Computed values

| formula | space group | method | result | experimental value |
|---|---|---|---|---|
| L12 Pt₃Y | Pm3̄m, no. 221 | rVV10 | cell length a 4.168 Å | a = 4.075 Å (ordered Cu3Au type) |
| Lu₅Ge₃ | P6₃/mcm, no. 193 | vdW-DF3-opt2 | cell length a 8.225 Å; length of lattice vector c 6.152 Å | a = 8.24, c = 6.17 Å (hexagonal) |
| Na2CdGe2S6 | Cc | MS2 | cell length a 7.346 Å; b-axis lattice constant 12.650 Å; length of lattice vector c 11.591 Å; β 98.53 ° | - |
| AgLaSb₂ | P4/nmm, no. 129 | optB86b-vdW | cell length a 4.413 Å; length of lattice vector c 10.760 Å | a = 4.391, c = 10.848 Å (tetragonal ZrCuSi2-type, powder XRD) |
| C15 Cr₂Nb | - | HSE06 | cell length a 6.870 Å | a = 6.971 Å (MgCu2 type) |
| CuSr₂O₂Cl₂ | I4/mmm, no. 139 | r²SCAN+U | cell length a 3.970 Å; length of lattice vector c 15.723 Å | a = 3.972, c = 15.613 Å (K2NiF4-type body-centred tetragonal, 300 K, neutron diffraction) |
| Cs₂In₂Te₆O₁₆ | P1̄, no. 2 | HSE06 | cell length a 5.836 Å; b-axis lattice constant 7.986 Å; length of lattice vector c 11.342 Å; unit cell angle ∠(b, c) 78.62 °; β 89.71 °; interaxial angle gamma 71.92 ° | - |
| AlBr3 | P21/c | optB86b-vdW | cell length a 7.455 Å; b-axis lattice constant 6.906 Å; length of lattice vector c 10.067 Å; β 96.70 ° | - |